orthorhombic HfScRu (space group Pmmm, #47), superlattice with a 1 + 1 repeat / DFT-PBEsol / volume 18.1 Å³ per atom
rhombohedral Pt₂CoNi₂Al₃ (space group R3m, #160) / MACE-MPA-0 (machine-learned potential) / volume 13.2 Å³ per atom
orthorhombic CoNiSn (space group Cmcm, #63) / DFT-PBEsol / volume 13.3 Å³ per atom [expt.: CoNiSn (P63/mmc): volume = 12.76 Å³/atom (diffraction)]
IrGe (space group Pnma) / DFT-PBEsol / volume 15.4 Å³ per atom [expt.: volume = 15.37 Å³/atom (diffraction)]